Computed values

Compound & Symmetry & Case & Method & Remark & Result & measured \\
\hline
NiCu3Al4 & P4/mmm & - & r²SCAN & - & density of states within about 0.2 eV of the Fermi level 0.217 states/eV per atom & - \\
CaF2-type PtGa2 & - & +1% uniaxial deformation along [001] & HSE06 & - & volume 17.5 Å³/atom & unstrained PtGa2 (Fm-3m): volume 17.21 Å³/atom (diffraction) \\
NbRu3 & P6_3/mmc & - & r²SCAN & without LO-TO splitting & highest zone-center phonon 223 cm-1 & - \\
ordered CdS0.25Te0.75 & P3m1 & - & Hartree-Fock & - & calculated band gap 6.56 eV & - \\
ZrRh2Ga & I4/mmm & - & GGA-PBEsol & - & resistivity at 300 K 15.6 μΩ cm & - \\
Ba2HgGe & Fm-3m & - & PET-OMAD-S (machine-learned potential) & - & longitudinal speed of sound in a polycrystal 2.826 km/s; transverse speed of sound in a polycrystal 1.630 km/s; elastic Debye temperature 168.4 K & - \\
Ge2Te5 & C2/m & - & HSE06 & - & electron effective mass 0.06 m_e & - \\
ordered RbAuSe1.5S0.5 & Amm2 & - & GGA-PBEsol & - & hole mass (harmonic mean over directions) 3.936 m_e; shear modulus (Hill average) 11.70 GPa; Young's modulus (Hill average) 30.06 GPa; highest zone-centre vibration of the computed cell 309.4 cm⁻¹; energy of mixing from RbAuS2 and RbAuSe2 in the P4/mbm structure 3.082 meV/atom; Poisson's ratio (Hill average) 0.285 & - \\
YNb2Al4 & I4/mmm & - & GGA-PBEsol & - & bulk modulus 119 GPa & - \\
GeIn2Te4 & R3m & - & optB88-vdW & - & formation energy -0.22 eV/atom & - \\
LaTiPd2Zn & I-4m2 & - & r²SCAN+rVV10 & - & formation energy -0.56 eV/atom & - \\
Ta3Be2 & P4/mbm & - & GGA-PBEsol & - & volume 13.8 Å³/atom & - \\